| compound | space group | system | functional | remark | result | observed |
|---|---|---|---|---|---|---|
| tetragonal AgHg₂AlTe₄ | I-42m, No. 121 | 1.5 GPa | PET-MAD-S 1.6+D3(BJ) (machine-learned potential) | - | V/N 31 Å^3/atom | - |
| Hf2PtS4Se2 | C2/m | - | rVV10 | - | reciprocal of the direction-averaged inverse hole effective mass 0.428 mₑ | - |
| monoclinic MgAg₂Al₂ | C2/m, No. 12 | under biaxial strain of +3.6% in the (001) plane, other dimensions fixed | r2SCAN | - | lowest optical-branch frequency at the BZ center (negative for an imaginary mode) 59.58 1/cm | - |
| triclinic Zn₃V₂O₈ | P-1, No. 2 | 10 GPa | LDA | - | V/N 10 Å^3/atom | - |
| AuGaSn | F-43m | - | r2SCAN | - | calculated energy gap 0.0 eV | - |
| monoclinic CaFeOSe | P2₁, No. 4 | - | PBEsol | doubtful: differences from other cells or methods may come from unequal k-meshes, smearings or other settings | maximum local spin moment 2.812 μB | CaFeOSe (Cmc21): ordered moment 3.52 μB (for Fe, 5 K, powder neutron diffraction) |
| rhombohedral Pb₆HgSTe₆ | R3m, No. 160 | - | r²SCAN-L | - | electron effective mass 0.39 mₑ | - |
| rhombohedral GaAlAsSb | R3m, No. 160 | - | vdW-DF3-opt1 | doubtful: it includes the strain energy of another functional's geometry | E_form -0.3 eV/atom | - |